Simulation summary

## CdZn₃O₄ (R3̄m), same cell size and shape as MgZn₃O₄
HSE results
calculated direct band gap: 2.373 eV
experiment: CdZn3O4 (alloy, P63mc): band gap = 2.46 eV (film, near-band-edge luminescence)

## CsVOBrCl₃ (P1), -2% biaxial strain parallel to (100)
LDA results
calculated direct band gap: 0.706 eV

## CsYSeTe (R3m)
PBE0 results
calculated direct band gap: 3.473 eV

## CaSn₂S₃ (P3̄m1)
B3PW91 results
calculated direct band gap: 1.304 eV